Computed values

Formula, Symmetry, Case, Method, Remark, Result, measured
Cd₃O₂S, No. 9, -, r2SCAN with spin–orbit coupling, "The undoped crystal's own electrons and holes change the coefficient by 10 μV/K or more up to 10¹⁹ per cm³ at 600 K and up to 10²⁰ at 900 K, and the second set's often at heavier doping and lower temperature too. Those values, of which some even have their sign reversed, hang on the gap, and on giving electrons and holes the same relaxation time. r2SCAN usually makes a gap too narrow. HSE06 gives these bands a gap of 1.14 eV", carrier concentration n = p in the undoped material at room temperature 1.8e+15 cm⁻³; carrier concentration n = p in the undoped material at 600 K 3.9e+17 cm⁻³; carrier concentration n = p in the undoped material at 900 K 3.2e+18 cm⁻³, -
Ga₇Te₁₀, No. 155, electrons in the conduction band, r2SCAN with spin–orbit coupling, "The undoped crystal's own electrons and holes change the coefficient by 10 μV/K or more up to 10¹⁸ per cm³ at 900 K, and the second set's often at heavier doping and lower temperature too. Those values hang on the gap, and on giving electrons and holes the same relaxation time. r2SCAN usually makes a gap too narrow. In the DFT code and without spin-orbit coupling, HSE06 gives these bands a gap of 1.58 eV", maximum S²σ/τ at room temperature 12 ×10¹⁰ W/(m K² s); maximum S²σ/τ at 600 K 19 ×10¹⁰ W/(m K² s); maximum S²σ/τ at 900 K 21 ×10¹⁰ W/(m K² s), -
SrCa(CO₃)₂, No. 26, -, r²SCAN, -, energy above the hull (EAH) 3 meV/atom; cohesive energy per atom 6.06 eV/atom; density 3.34 g cm⁻³, -
Al2SbP, P-4m2, electrons, HSE06 with spin–orbit coupling, -, thermopower S with 1e+18 carriers/cm³ at 900 K -535 μV K⁻¹; thermopower S with 1e+19 carriers/cm³ at 900 K -342 μV K⁻¹; thermopower S with 1e+20 carriers/cm³ at 900 K -164 μV K⁻¹, -
La₂Ni₃Si₂, No. 14, -, GGA-PBEsol, -, resistivity temperature coefficient α at room temperature 0.36 % per K; resistivity ρ at T = 77 K 30 uOhm cm; lowest 8 nm nanowire resistivity among the three axes at room temperature 160 uOhm cm; 300 K current-weighted mean free path of conduction electrons 2.1 nm; τ_Drude (300 K) 8.9 fs; electronic thermal conductivity κe at room temperature estimated using the Wiedemann-Franz law 4.4 W/(m·K), -
In₃MoO₇, No. 4, -, r2SCAN+U and HSE06, signs depend on the cell's orientation, piezoelectric modulus e34 -0.34 C/m2; piezoelectric modulus e36 -0.19 C/m2, -
BaMg₂FeH₈, No. 164, -, r²SCAN, -, frequency of the most intense IR-active phonon 707 cm⁻¹; integrated intensity of the strongest infrared absorption band 3764 km/mol; summed IR intensity ΣI_IR 11326 km/mol; highest longitudinal-optic (LO) polar mode frequency 1837 cm⁻¹, -
Zn2TeS, Cm, -, r²SCAN, -, frequency of the most intense IR-active phonon 245 cm⁻¹; integrated intensity of the strongest infrared absorption band 231 km/mol; summed IR intensity ΣI_IR 966 km/mol; highest longitudinal-optic (LO) polar mode frequency 321 cm⁻¹, -
Ta2O3(SeO4)2, R-3m, -, r2SCAN+rVV10, -, volume per atom 14.2 Å^3/atom, -
magnesium telluride, No. 160, -, r2SCAN+rVV10, -, average on-site force constant of Mg 81 N/m; average on-site force constant of Te 93 N/m, -
ScAlN2, Pmc21, at 300 K, r²SCAN, -, 50% quantile of the κL-weighted phonon frequency distribution 132 cm⁻¹; 90% quantile of the κL-weighted phonon frequency distribution 303 cm⁻¹, -
LaYCu₂O₂Se₂, No. 99, -, r²SCAN, -, root-mean-square displacement of La along one axis at 298 K 0.077 angstrom; root-mean-square displacement of Y along one axis at 298 K 0.080 angstrom; root-mean-square displacement of Cu along one axis at 298 K 0.151 angstrom; root-mean-square displacement of O along one axis at 298 K 0.084 angstrom; root-mean-square displacement of Se along one axis at 298 K 0.101 angstrom, -
Ba₂ZrGeO₆, No. 225, electrons in the conduction band, r2SCAN with spin–orbit coupling, -, maximum S²σ/τ at room temperature 17 ×10¹⁰ W/(m K² s); maximum S²σ/τ at 600 K 50 ×10¹⁰ W/(m K² s); maximum S²σ/τ at 900 K 81 ×10¹⁰ W/(m K² s), -
BaSn₂F₆, No. 15, electrons in the conduction band, r2SCAN with spin–orbit coupling, -, thermopower S with 1e+18 carriers/cm³ at 600 K -720 μV K⁻¹; thermopower S with 1e+19 carriers/cm³ at 600 K -521 μV K⁻¹; thermopower S with 1e+20 carriers/cm³ at 600 K -324 μV K⁻¹; thermopower S with 1e+21 carriers/cm³ at 600 K -131 μV K⁻¹, -
SnBrCl, No. 62, p-type carriers, r2SCAN with spin–orbit coupling, -, thermopower S with 1e+18 carriers/cm³ at 900 K 787 μV K⁻¹; thermopower S with 1e+19 carriers/cm³ at 900 K 588 μV K⁻¹; thermopower S with 1e+20 carriers/cm³ at 900 K 390 μV K⁻¹; thermopower S with 1e+21 carriers/cm³ at 900 K 195 μV K⁻¹, -
BaUS₃, No. 62, -, r2SCAN+rVV10, -, volume per atom 28.1 Å^3/atom, "volume = 27.70 Å³/atom (100 K, diffraction)"
Ag2CdSiSe2S2, Fmm2, -, r²SCAN, -, NLO coefficient d_powder 11.5 pm/V; maximum SHG coefficient d for parallel pump and harmonic polarizations 19.9 pm/V; Miller's ratio 0.070 pm/V, -
BaNiC₂, No. 38, -, HSE06 with spin–orbit coupling, -, "S (undoped, 600 K) 70 μV K⁻¹; S (undoped, 900 K) 25 μV K⁻¹", -
pyrite-type SiN₂, -, -, r²SCAN, -, rms displacement of N along one axis at 0 K 4.2 pm; rms displacement of N along one axis at room temperature 4.6 pm; rms displacement of Si along one axis at 0 K 3.6 pm; rms displacement of Si along one axis at room temperature 4.2 pm, -
CuCrGeS₄, No. 74, 300 K, r²SCAN, -, 50% quantile of the κL-weighted phonon frequency distribution 50 cm⁻¹; 90% quantile of the κL-weighted phonon frequency distribution 112 cm⁻¹, -
HfF4, P42/m, -, r²SCAN, -, Hf–F nearest-neighbor distance 2.03 angstrom, -
CaTe3O8, C2/c, at 300 K, r²SCAN, -, lattice heat conductivity 4.1 W/(m·K); lattice thermal conductivity κ_pure of isotopically pure material 4.1 W/(m·K); κph with boundary scattering for 100 nm grains 2.9 W/(m·K); lattice heat diffusivity 1.7 mm²/s; heat capacity at constant volume (Cv) 2.35 MJ/(m³ K); heat-capacity-weighted relative anharmonic linewidth (% of phonon frequency) 1.7, -
Ba₃Sc₂O₅Te, No. 123, 600 K, r²SCAN, -, lattice heat conductivity 2.0 W/(m·K); lattice thermal conductivity κ_pure of isotopically pure material 2.0 W/(m·K); κph with boundary scattering for 100 nm grains 1.7 W/(m·K); lattice heat diffusivity 0.96 mm²/s; heat capacity at constant volume (Cv) 2.09 MJ/(m³ K); heat-capacity-weighted relative anharmonic linewidth (% of phonon frequency) 5.5, -
CuGa₃As₂Te₂, No. 115, -, r2SCAN+rVV10, -, root-mean-square displacement of Cu along one axis at 298 K 0.120 angstrom; root-mean-square displacement of Ga along one axis at 298 K 0.098 angstrom; root-mean-square displacement of As along one axis at 298 K 0.089 angstrom; root-mean-square displacement of Te along one axis at 298 K 0.096 angstrom, -